crystal & space group & case & method & remark & result & experimental value \\
\hline
monoclinic CoGeO$_3$ & - & FM & PBE0 & - & largest spin moment on one atom 2.732 μB & CoGeO3 (C2/c): ordered moment = 4.39 μB (single crystal, for Co, 3 K, single-crystal neutron diffraction) \\
FeCoB2 & P21/m & +3% uniaxial strain along [100] & PBEsol & - & density of states within about 0.2 eV of the Fermi level 0.644 states/eV per atom; spin polarisation near the Fermi level -67.62 %; largest spin moment on one atom 1.083 μB & - \\
WMoSe2Te2 & P21/m & +1.6% biaxial strain in the (001) plane & PBE & - & density of states within about 0.4 eV of the Fermi level 0.324 states/eV per atom & - \\
monoclinic Si$_2$GeO$_6$ & C2 & biaxial ε$_∥$ = -1%, (001) plane & PBEsol & - & longest distance from Ge to its first shell of neighbours 1.760 Å; strain normal to the (001) plane 0.382 % & - \\
tetragonal barium lanthanum aluminum oxide (BaLaAlO$_4$) & I4mm & using the SrLaAlO$_4$ cell parameters & HSE06@PBE & - & computed band gap 4.32 eV & - \\
niobium sulfide (NbS$_2$) & - & 2D sheet & PBEsol & - & density of states within about 0.2 eV of the Fermi level 0.842 states/eV per atom; mean in-plane Young's modulus of the sheet 93.09 N/m & - \\
hcp Ru & - & shear strain of +3.38% between the [0001] and [1$\bar{1}$00] directions & GFN1-xTB (tight binding) & - & lowest optical phonon at the zone centre (negative if imaginary) 150.5 cm⁻¹ & - \\
cubic intermetallic Au$_2$NiSn & Fm$\bar{3}$m & - & LDA & - & density of states within about 0.2 eV of the Fermi level 0.541 states/eV per atom; mean Fermi velocity 6.477 10⁵ m/s & - \\
rhombohedral indium gallium aluminum phosphide (In$_2$Ga$_2$AlP$_5$) & R3m & - & PET-OMat-S (machine-learned potential) & without LO-TO splitting & highest zone-center phonon frequency 430 cm-1 & - \\
CsCl-type RuGa & - & - & r²SCAN & - & volume 13.5 Å³/atom & volume = 13.64 Å³/atom (diffraction) \\
orthorhombic BaSrZrTiO$_6$ & Pmmm & under uniaxial strain of -1.6% in the [010] direction & PBE & - & energy relative to the unstrained cell 2.844 meV/atom; uniaxial stress, positive in tension -3.977 GPa & - \\
WZ InP & - & under uniaxial strain of +4.5% in the [0001] direction & revPBE & - & energy relative to the unstrained cell 16.91 meV/atom; uniaxial stress, positive in tension 4.316 GPa & - \\
cubic tin iodide (SnI$_4$) & P$\bar{4}$3m & - & LDA & - & volume 40.2 Å³/atom & SnI4 (Pa-3): volume = 46.07 Å³/atom (diffraction) \\
Mn3ZnN & Pm-3m & -2% biaxial strain in the (001) plane & PET-OMat-S (machine-learned potential) & - & volume 10.7 Å³/atom & unstrained Mn3ZnN (Pm-3m): volume = 11.88 Å³/atom (diffraction) \\
rhombohedral ordered Mg$_{0.5}$Zn$_{0.5}$Se & R3m & - & LAK & - & computed smallest direct gap 2.540 eV & - \\
diamond cubic Sn & - & - & GFN1-xTB (tight binding) & - & volume 34.4 Å³/atom & volume = 34.19 Å³/atom (diffraction) \\